Calculated properties

B3LYP gives In5ScN6 in Pmm2, no. 25 a calculated smallest valence-to-conduction band gap at the same k-point of 1.474 eV. rev-vdW-DF2 gives CdGeSb2Te5 in P3m1, no. 156 a formation energy from the elements of -0.16 eV atom⁻¹. DFT-PBEsol predicts that GaB2N2Sb in Cm, no. 8 has a first-shell ⟨d⟩ at the Ga site of 1.950 Å. DFT-PBE gives Pb2SeTe in P-4m2, no. 115 (remark: without LO-TO splitting) a highest phonon wavenumber at q = 0 (without LO–TO splitting) of 117 cm-1. RPBE gives a free-standing 2D crystal of NbWTe4 a work function Φ of 4.77 eV. DFT-PBEsol predicts that Li2FeO2 in Immm, no. 71 has a net spin moment of 0.40 μB/atom. DFT-PBEsol predicts that Fe7Ni in P-6m2, no. 187 (uniaxial strain ∥ [0001]: -1%) has a net spin moment of 0.19 μB/atom. DFT-PBEsol predicts that Sr2TiNbO6 in P4/mmm, no. 123 (uniaxial strain ∥ [001]: +1.2%) has a mean density of states in a window of roughly ±0.2 eV centred on E_F of 0.191 states/eV per atom, a strain energy E_s of 1.635 meV/atom and an axial stress under uniaxial loading (tensile positive) of 3.596 GPa. DFT (r2SCAN) gives a free-standing 2D crystal of MgCl2 a calculated electronic band gap of 7.05 eV. DFT-PBE predicts that Al4P3As in Cm, no. 8 has a formation energy from the elements of -0.59 eV atom⁻¹. DFT-PBE gives a sheet of HgNiCl4 a net spin moment of 0.33 μB/atom. DFT-PBEsol gives ZrSi2O6 in C222 (at 4.5 GPa) (remark: doubtful) a harmonic average of the effective mass of holes over crystal directions of 1.829 m_0. MACE-MPA-0 (machine-learned potential) gives Pb4MgSnTe6 in P-3m1, no. 164 (at the lattice parameters of Pb4CdSnTe6) a bulk modulus K of 38 GPa. DFT (LDA) gives Mg2HgZnO4 in I4mm, no. 107 a calculated electronic band gap of 0.00 eV. PW91 gives MoAl in R-3m, no. 166 a calculated electronic band gap of 0.00 eV. GW (G0W0@PBE) gives BaSrTi2O6 in Imm2, no. 44 a calculated smallest valence-to-conduction band gap at the same k-point of 3.554 eV. Experiment gives BaSrTi2O6 (alloy, Pm-3m) a smallest direct gap of 3.96 eV (film, optical transmittance).